Au₂CuInSn₄ in No. 31, under 0.5 GPa pressure by GGA-PBEsol -> mean atomic volume 22.8 Å³/atom
Pt2BeSi in Fm-3m by optB88-vdW -> mean atomic volume 13.3 Å³/atom
ZrMoS₄ in No. 10, under 2 GPa pressure by GFN1-xTB (tight binding) (remark: doubtful: it relaxed to a cell whose proportions differ from the given one's by over 8%) -> mean atomic volume 19.1 Å³/atom
GeSiO4 in Cmmm, at 1.5 GPa by PET-OMat-S (machine-learned potential) -> mean atomic volume 8.8 Å³/atom
Fe₆Co₂PtNi₃ in No. 6, (001) biaxial strain, ε = +2.4% by EAM (force field) -> mean atomic volume 11.3 Å³/atom
rock-salt silver(I) chloride in No. 225, under uniaxial strain of +1.5% in the [110] direction by DFT-LDA -> mean atomic volume 19.4 Å³/atom [experiment: unstrained AgCl (Fm-3m): volume 21.33 Å³/atom (diffraction)]
YScPb in No. 139, (001) biaxial strain, ε = -0.75% by PET-OMAD-S (machine-learned potential) -> mean atomic volume 26.1 Å³/atom
CaCu5-type NdPt₅, under uniaxial strain of +2% in the [0001] direction by SevenNet-l3i5 (machine-learned potential) -> mean atomic volume 19.0 Å³/atom [experiment: unstrained NdPt5 (P6/mmm): volume 18.12 Å³/atom (diffraction)]